First-principles data

SnCdNa2S4 (I-4), sheared by +1.12% between the [110] and [001] axes by OFR2 => τ_shear 0.201 GPa
YAg2Ga2 (I4/mmm) by HSE06 hybrid DFT => calculated energy gap 0.00 eV
CdBeSeTe (Pmm2), under uniaxial strain of +1.5% in the [001] direction, other dimensions fixed by r2SCAN meta-GGA => calculated energy gap 1.38 eV
HgTe (F-43m), +1.5% biaxial strain in the (110) plane, other dimensions held by r2SCAN meta-GGA => strain energy per atom 4.370 meV atom⁻¹, mean biaxial stress (tension positive) 1.272 GPa
GaIn3Cu4O8 (P-3m1) by DFT (PBEsol) => electron effective mass m* 0.48 m₀
ZrSrF6 (Cmme) by r2SCAN meta-GGA (remark: without LO-TO splitting) => highest-frequency Γ mode without LO–TO splitting 572 cm-1
YFCl2 (P63/mmc), lattice parameters set to YFBr2 values by HSE06+D3 => calculated minimum vertical band gap 6.120 eV
perovskite SrGeO3, under an applied pressure of 10 GPa by TPSSh => average volume per atom 10.5 A^3/atom [measured: SrGeO3 (C2/c) at ambient pressure: volume 15.91 Å³/atom (293 K, diffraction)]
NbFePbSrO6 (F-43m) by HSE06 hybrid DFT (remark: not the ground state) => maximum zone-centre vibrational frequency of the computational cell 848.6 cm-1
InZnAsSe (R3m), +0.5% (0001) biaxial strain by PBEsol+D3 => strain energy per atom 0.478 meV atom⁻¹, mean biaxial stress (tension positive) 0.589 GPa
NiZn3Sr2Si4N2 (C222) by r2SCAN meta-GGA => average volume per atom 16.2 A^3/atom
MgRhNi2C (P4/mmm), on the lattice of MgCoNi2C by LDA (VWN) => calculated energy gap 0.00 eV
HgSbAs (P3m1) by rev-vdW-DF2 => lowest optical-branch frequency at the BZ center (negative for an imaginary mode) 52.29 cm-1
ScSb2Se2S2Br (C2/m), uniaxially strained by -1% along [010] by rVV10 => lowest optical-branch frequency at the BZ center (negative for an imaginary mode) 47.56 cm-1
Ba2Ta2O7 (Cmcm), at 20 GPa by DFT (PBEsol) => lowest optical-branch frequency at the BZ center (negative for an imaginary mode) 42.97 cm-1, ε_∞ (isotropic average) 5.110, orientationally averaged refractive index in the long-wavelength limit 2.260
ScTiAuGa (P4mm) by vdW-DF => formation energy per atom -0.49 eV per atom
Lu3AgGa2 (P4/mmm) by HSE06 hybrid DFT => N(E) within ~0.2 eV of E_F 0.469 states/eV per atom
V3NbO10 (P1) by DFT (PBEsol) => K_0 14 GPa
CuLaSi (P63/mmc) by r2SCAN meta-GGA => average volume per atom 21.5 A^3/atom [measured: volume 21.41 Å³/atom (diffraction)]
HfTaNbC3 (P3m1), +1.2% biaxial strain in the (11-20) plane by r2SCAN meta-GGA => out-of-plane strain ε_⊥ for the (11-20) orientation -0.679 %
SnWS2Te2 (C2) by r2SCAN meta-GGA => formation energy per atom -0.22 eV per atom
HfBa2OS3 (Immm) by MS1 => formation energy per atom -2.44 eV per atom
SnGeSi4 (P3m1), +1.6% uniaxial strain along [0001] by PET-MAD-S 1.6 (machine-learned potential) => average volume per atom 23.1 A^3/atom
Al2GaAs3 (P3m1), +2.4% biaxial (11-20) strain at constant perpendicular cell length by PET-OMat-S (machine-learned potential) => strain energy per atom 12.86 meV atom⁻¹, mean biaxial stress (tension positive) 3.462 GPa